* B2Cl3I3 (P-6), at 0.5 GPa: rVV10 volume 31.7 A^3/atom
* orthorhombic VZn₃ (Cmcm, No. 63): DFT-PBEsol volume 13.7 A^3/atom; vs experiment: VZn3 (Pm-3m): volume = 14.24 Å³/atom (diffraction)